Computed values

| Formula | Space group | System | Theory | Result | lab value |
|---|---|---|---|---|---|
| InPO4 | Cmmm | - | hybrid DFT (HSE06) | length of lattice vector a 6.241 Å; lattice constant b 6.663 Å; c-axis lattice parameter 2.851 Å; density ρ 5.877 g/cm^3; mean nearest-neighbour distance 1.762 Å; shortest bond length from P to its first coordination sphere 1.624 Å | InPO4 (orthorhombic, Cmcm): density 4.9 g/cm³ (298 K) |
| RaZrO3 | Pm-3m | - | DFT (r2SCAN) | length of lattice vector a 4.245 Å; density ρ 7.928 g/cm^3; mean nearest-neighbour distance 2.298 Å; average distance from Zr to its 6 nearest neighbors 2.123 Å | - |
| La2O2Se | P-3m1 | - | DFT (r2SCAN) | length of lattice vector a 4.089 Å; c-axis lattice parameter 7.166 Å; density ρ 6.222 g/cm^3; mean nearest-neighbour distance 2.549 Å; shortest bond length from O to its first coordination sphere 2.402 Å; maximum distance from O to its first-shell neighbors 2.443 Å | a = 4.07, c = 7.124 Å (hexagonal La2O3 type) |
| LiSe8 | C2/m | - | rVV10 | length of lattice vector a 11.27 Å; lattice constant b 8.304 Å; c-axis lattice parameter 5.566 Å; density ρ 4.465 g/cm^3; mean nearest-neighbour distance 2.283 Å; interaxial angle β in the conventional cell 114.2 deg | - |
| SnSi5 | I-4m2 | uniaxial strain ε = -1.5% along [001] | DFT (r2SCAN) | length of lattice vector a 3.986 Å; c-axis lattice parameter 16.70 Å; density ρ 3.244 g/cm^3; mean nearest-neighbour distance 2.403 Å; shortest bond length from Sn to its first coordination sphere 2.541 Å; maximum distance from Sn to its first-shell neighbors 2.541 Å | - |
| MnCo2Sn | P4/mmm | - | DFT (r2SCAN) | length of lattice vector a 4.129 Å; c-axis lattice parameter 3.118 Å; density ρ 9.106 g/cm^3; mean nearest-neighbour distance 2.587 Å; average distance from Co to its 14 nearest neighbors 2.758 Å | - |
| Li5HF4 | R-3m | (0001)-plane biaxial strain: +3% | DFT (r2SCAN) | length of lattice vector a 2.907 Å; c-axis lattice parameter 34.36 Å; density ρ 2.212 g/cm^3; mean nearest-neighbour distance 2.030 Å; shortest bond length from F to its first coordination sphere 2.027 Å; maximum distance from F to its first-shell neighbors 2.028 Å | - |
| rhombohedral BaTiO3 | - | P = 15 GPa | DFT (r2SCAN) | length of lattice vector a 5.521 Å; c-axis lattice parameter 6.762 Å; density ρ 6.507 g/cm^3; mean nearest-neighbour distance 2.110 Å; maximum distance from Ti to its first-shell neighbors 1.956 Å; volume strain ε_V -8.403 % | BaTiO3 (P4mm) at ambient pressure: density 6.017 g/cm³; BaTiO3 (R3m) at ambient pressure: a = 5.655, c = 6.953 Å (diffraction) |